DFT results

Calculations on RbCuScF₆ [P312] with r2SCAN yield a heat of formation of -3.1 eV per atom. Calculations on OsB₂ [Pmmn] (on the lattice of FeB2) with PBEsol+SOC yield a calculated bandgap energy of 0.0 eV. When unstrained OsB2 (orthorhombic, Pmmn) is measured, the band gap is 0 eV (metallic, no gap). Calculations on YFeCd₅ [P4/mmm] with HSE06 (remark: not the ground state) yield an atomic volume of 23 Å³ per atom. Calculations on monoclinic ZrO₂ (+6.75% shear strain between [100] and [010]) with r2SCAN yield a calculated Eg^dir of 4.166 eV. In experiments on unstrained ZrO2 (monoclinic, P21/c), the smallest direct gap is 5.3 eV (electron energy loss spectroscopy). Calculations on GaAl4N5 [Imm2] with DD-PBE0 yield a calculated bandgap energy of 4.8 eV. Calculations on Sc₄NiIn₃ [P4/mmm] (no spin) with WC (remark: doubtful: it includes the strain energy of another functional's geometry) yield an E − E(FM start) of -4.54 meV per Ni atom. Calculations on TbOF [P4/nmm] with PBEsol yield a heat of formation of -3.7 eV per atom. With MACE-MPA-0 (machine-learned potential), we obtain for PdCuSn₆ [R3̄] a second-order elastic constant C44 of 9.61 GPa, a Poisson's ratio (Voigt–Reuss–Hill average) of 0.438, a longitudinal wave velocity of the polycrystalline aggregate of 2.836 km/s, a polycrystalline transverse sound velocity of 0.944 km/s and a Debye temperature ΘD from the average sound velocity of 110.1 K. With r2SCAN, we obtain for In5N2As2Sb [R3m] (-1% uniaxial strain along [0001]) an avg. transverse strain εT of 0.284 %. Calculations on Mn₆GaGe [P4/mmm] (+2% biaxial strain in the (100) plane) with PET-OMat-S (machine-learned potential) yield an atomic volume of 12 Å³ per atom. Calculations on Mo3Pd5 [Pmm2] with PET-OMat-S (machine-learned potential) yield an atomic volume of 15 Å³ per atom. With PBEsol, we obtain for Sn₄SiCGe₄ [P1] (+0.5% biaxial strain in the (001) plane) an elastic strain energy of 0.395 meV/atom and an avg. in-plane stress (+ = tension) of 0.645 GPa. With r2SCAN, we obtain for CrMnPt4Al2 [P4/mmm] (remark: not the ground state) a calculated bandgap energy of 0.0 eV. With PBEsol, we obtain for NaCl-type BaO a hole effective mass (harmonic mean over directions) of 0.962 m₀. Calculations on Zr₂WRu₃Si₃ [Amm2] (+1.5% biaxial strain in the (001) plane) with PBEsol yield a calculated bandgap energy of 0.0 eV. Calculations on Ca₂Sn₃O₈ [C2/m] with r2SCAN yield a K0 of 122 GPa.